1. MgPd₃O₆ [Cmmm, orthorhombic], Ir_{Pd} defect (6-fold site), on 1 of 12 sublattice sites: r²SCAN+D3(BJ)-ATM computed widest band gap in the vicinity of the Fermi level 0.285 eV, computed energy of the lowest unoccupied state relative to the highest occupied state 0.285 eV
2. InGaSSe [C2/m, monoclinic], Oᵢ× defect, supercell of 24 atoms: GW (G0W0@r²SCAN) computed widest band gap in the vicinity of the Fermi level 2.233 eV, computed energy of the lowest unoccupied state relative to the highest occupied state 2.233 eV
3. rhombohedral BaBiO3 [R-3], Sr substituting for Ba, 1 in 6: r2SCAN computed widest band gap in the vicinity of the Fermi level 0.421 eV, computed energy of the lowest unoccupied state relative to the highest occupied state 0.421 eV
4. Pt3TeS4Se, neutral Te-on-Se antisite in a sheet, 36-atom cell: HSE06 computed widest band gap in the vicinity of the Fermi level 2.095 eV, computed energy of the lowest unoccupied state relative to the highest occupied state 2.095 eV
5. BaIrPdO₆ [P312, trigonal]: HSE06 computed widest band gap in the vicinity of the Fermi level 1.522 eV, computed energy of the lowest unoccupied state relative to the highest occupied state 1.522 eV, maximum atom-resolved spin moment 1.535 μ_B
6. Sn3PtS5Se3 [Pm]: r²SCAN+D3(BJ) computed widest band gap in the vicinity of the Fermi level 1.004 eV, computed energy of the lowest unoccupied state relative to the highest occupied state 1.004 eV
7. KAgSe [P4/nmm, tetragonal]: LDA computed widest band gap in the vicinity of the Fermi level 0.355 eV, computed energy of the lowest unoccupied state relative to the highest occupied state 0.355 eV
8. PbFCl-type BaFCl, V_{F}× defect, supercell of 24 atoms: HSE06@PBE computed widest band gap in the vicinity of the Fermi level 5.049 eV, computed energy of the lowest unoccupied state relative to the highest occupied state 1.160 eV, total spin moment m_s of the cell 1 μ_B, maximum atom-resolved spin moment 0.028 μ_B
9. β-InSe [P63/mmc]: HSE06 computed widest band gap in the vicinity of the Fermi level 1.261 eV, computed energy of the lowest unoccupied state relative to the highest occupied state 1.261 eV [observed: band gap = 1.34 eV (single crystal, 17 K, optical absorption edge)]
10. Y₂CdSe₄ [I4₁/amd, tetragonal]: HSE06 computed widest band gap in the vicinity of the Fermi level 1.496 eV, computed energy of the lowest unoccupied state relative to the highest occupied state 1.496 eV
11. Li₂AgTlCl₆ [R3, rhombohedral], In_{Tl} defect, on 1 of 4 sublattice sites: r2SCAN computed widest band gap in the vicinity of the Fermi level 1.629 eV, computed energy of the lowest unoccupied state relative to the highest occupied state 1.467 eV
12. CuGaW₂O₈ [C2/c, monoclinic]: HSE06 computed widest band gap in the vicinity of the Fermi level 2.111 eV, computed energy of the lowest unoccupied state relative to the highest occupied state 2.111 eV